Simulation summary

Calculations on InGaAlP3 (space group Cm) (under 1 GPa pressure) with PBE (remark: without LO-TO splitting) yield a highest zone-center phonon frequency of 420 cm⁻¹.
With SevenNet-l3i5 (machine-learned potential), we obtain for Bi2InGaO6 (space group P-3m1) (remark: without LO-TO splitting) a highest zone-center phonon frequency of 514 cm⁻¹.
With GFN1-xTB (tight binding), we obtain for TaW3S4Se4 (space group P3m1) (remark: without LO-TO splitting) a highest zone-center phonon frequency of 422 cm⁻¹.
With SevenNet-0 (machine-learned potential), we obtain for VGeSi (space group I4mm) (remark: without LO-TO splitting) a highest zone-center phonon frequency of 293 cm⁻¹.
Calculations on CaPd2As2 (space group I4/mmm) with PBEsol (remark: without LO-TO splitting) yield a highest zone-center phonon frequency of 249 cm⁻¹.
With LDA, we obtain for Zn2PF (space group P-6m2) (remark: without LO-TO splitting) a highest zone-center phonon frequency of 402 cm⁻¹.
Calculations on rock-salt scandium phosphide with r²SCAN+rVV10 (remark: without LO-TO splitting) yield a highest zone-center phonon frequency of 312 cm⁻¹.
Calculations on HfZrSn2O8 (space group I-4) with SevenNet-0 (machine-learned potential) (remark: without LO-TO splitting) yield a highest zone-center phonon frequency of 690 cm⁻¹.
Calculations on ZrBeSi (space group P6_3/mmc) (-3% (11-20) biaxial strain) with SCAN (remark: without LO-TO splitting) yield a highest zone-center phonon frequency of 719 cm⁻¹.
Calculations on FeCoNiPt (space group P4/mmm) with EAM (force field) (remark: without LO-TO splitting) yield a highest zone-center phonon frequency of 296 cm⁻¹.
With PBE, we obtain for rock-salt MgSe (space group Fm-3m) (remark: without LO-TO splitting) a highest zone-center phonon frequency of 173 cm⁻¹.
Calculations on delta-WN (space group P-6m2) (-1.6% uniaxial strain along [1-100]) with LDA (remark: without LO-TO splitting) yield a highest zone-center phonon frequency of 512 cm⁻¹.
With LDA, we obtain for LiCdF3 (space group Pm-3m) (remark: without LO-TO splitting) a highest zone-center phonon frequency of 649 cm⁻¹.
With LDA, we obtain for a 2D form of Ge2SSe (remark: without LO-TO splitting) a highest zone-center phonon frequency of 312 cm⁻¹.
Calculations on AlBNP (space group P3m1) (with the lattice vectors of GaBNP) with PET-OMat-S (machine-learned potential) (remark: without LO-TO splitting) yield a highest zone-center phonon frequency of 816 cm⁻¹.
Calculations on GaAlP2 (space group P-4m2) (at 1.5 GPa) with MACE-MPA-0 (machine-learned potential) (remark: without LO-TO splitting) yield a highest zone-center phonon frequency of 426 cm⁻¹.
Calculations on CuCoNi (space group I4mm) with PET-OMat-S (machine-learned potential) (remark: without LO-TO splitting) yield a highest zone-center phonon frequency of 263 cm⁻¹.
With MACE-MPA-0 (machine-learned potential), we obtain for Zn2SnSiO6 (space group R3) (remark: without LO-TO splitting) a highest zone-center phonon frequency of 659 cm⁻¹.
With PBE, we obtain for LiCrRu2 (space group Fm-3m) (+1% (001) biaxial strain) (remark: without LO-TO splitting) a highest zone-center phonon frequency of 497 cm⁻¹.
Calculations on LiFeP (space group P4/nmm) (uniaxial [001] strain of -1.5%) with PBEsol (remark: without LO-TO splitting) yield a highest zone-center phonon frequency of 425 cm⁻¹.
With PBE, we obtain for chalcopyrite AgAlSe2 (space group I-42d) (+3% biaxial strain in the (110) plane) (remark: without LO-TO splitting) a highest zone-center phonon frequency of 330 cm⁻¹.
Calculations on Na2CuBr3 (space group P-3m1) with PBE+D3(BJ) (remark: without LO-TO splitting) yield a highest zone-center phonon frequency of 234 cm⁻¹.
In the lab, Si0.5Ge0.5 (diamond-type random alloy, Fd-3m) shows a highest zone-centre phonon of 490 cm⁻¹ (film, 300 K, Raman scattering). With Tersoff (force field), we obtain for SiGe (space group P-3m1) (-2.4% (0001) biaxial strain) (remark: without LO-TO splitting) a highest zone-center phonon frequency of 532 cm⁻¹.
With PBE, we obtain for cubic hafnium monoboride (remark: without LO-TO splitting) a highest zone-center phonon frequency of 456 cm⁻¹.
With PBE, we obtain for CaZn2As2 (space group P-3m1) (remark: without LO-TO splitting) a highest zone-center phonon frequency of 218 cm⁻¹.
As measured, AgInO2 (R-3m) has a highest zone-centre phonon of 614 cm⁻¹ (3-layer polytype, powder, Raman). Calculations on delafossite AgInO2 (space group R-3m) with MACE-MPA-0 (machine-learned potential) (remark: without LO-TO splitting) yield a highest zone-center phonon frequency of 522 cm⁻¹.
With PBE, we obtain for a 2D form of Al4TeSeS2 (remark: without LO-TO splitting) a highest zone-center phonon frequency of 456 cm⁻¹.
With PET-OMat-S (machine-learned potential), we obtain for MnGeO4 (space group Cmmm) (remark: not the ground state; without LO-TO splitting) a highest zone-center phonon frequency of 757 cm⁻¹.
With PBE, we obtain for tetragonal LaOCl (space group P4/nmm) (remark: without LO-TO splitting) a highest zone-center phonon frequency of 448 cm⁻¹.
With PBE, we obtain for ScAlN2 (space group P3m1) (+3% biaxial strain in (0001), no Poisson relaxation) (remark: without LO-TO splitting) a highest zone-center phonon frequency of 613 cm⁻¹.
Experiment gives MgTiO3 (R-3) at ambient pressure a highest zone-centre phonon of 714 cm⁻¹ (powder, 293 K, Raman spectroscopy). With rigid-ion Morse (force field), we obtain for geikielite (MgTiO3) (space group R-3) (at 2.5 GPa) (remark: without LO-TO splitting) a highest zone-center phonon frequency of 809 cm⁻¹.
Calculations on Cd2PI (space group P3m1) (+3% strain along the [11-20] axis, no transverse cell relaxation) with LDA (remark: without LO-TO splitting) yield a highest zone-center phonon frequency of 304 cm⁻¹.